DFT (r2SCAN) gives orthorhombic AgNa$_{2}$Sb (Cmcm) a ΔH$_{f}$ of -0.45 eV atom⁻¹.
DFT (r2SCAN) predicts that monoclinic SnTi$_{3}$O$_{8}$ (P2) has a cell volume per atom of 10.7 Å³/atom.
r2SCAN, at 300 K with vibrations gives type-I clathrate Na$_{4}$Si$_{23}$ an equilibrium volume at 300 K (r2SCAN + phonons) of 19.86 Å³/atom. When Na4Si23 (Pm-3n) is measured, the volume is 19.66 Å³/atom (diffraction).
r2SCAN+rVV10 gives orthorhombic LaBO$_{3}$ (lanthanum borate) (Pnma) a density of 5.37 g/cm^3, a formation energy with respect to competing phases of -81 meV/atom and an E$_{coh}$ per atom of 7.18 eV atom⁻¹. In experiments on LaBO3 (high-temperature monoclinic, P21/m), the density is 5.12 g/cm³ (X-ray density).
r2SCAN+rVV10 gives β-silver molybdate a ΔH$_{f}$ of -1.32 eV atom⁻¹. In the lab, Ag2MoO4 (Fd-3m) shows a formation enthalpy of -200.5 kcal/mol, or -1.242 eV/atom (298 K).
DFT (r2SCAN) gives monoclinic AlRh$_{2}$Ca$_{2}$ (C2/c) a cell volume per atom of 20.7 Å³/atom.
hybrid DFT (HSE06) predicts that tetragonal GaAg$_{2}$BSe$_{4}$ (I$\bar{4}$) has a HSE06 Fermi surface complexity factor for electrons of 0.9, a m$_{e}$* (HSE06, lightest direction) of 0.15 mₑ, an effective mass m* of electrons along the axis of largest mass from the HSE06 hybrid functional of 0.15 mₑ, a min[E$_{CB2}$(k) − E$_{CB1}$(k)] for k near the CBM (HSE06) of 0.94 eV, an assured N$_{v}$*K* for electrons (HSE06) of 0.9 and an assured electron DOS mass m$_{de}$ calculated with the HSE06 hybrid functional of 0.15 mₑ.
DFT (r2SCAN) predicts that PtN2 (Pa-3) has a cell volume per atom of 9.3 Å³/atom.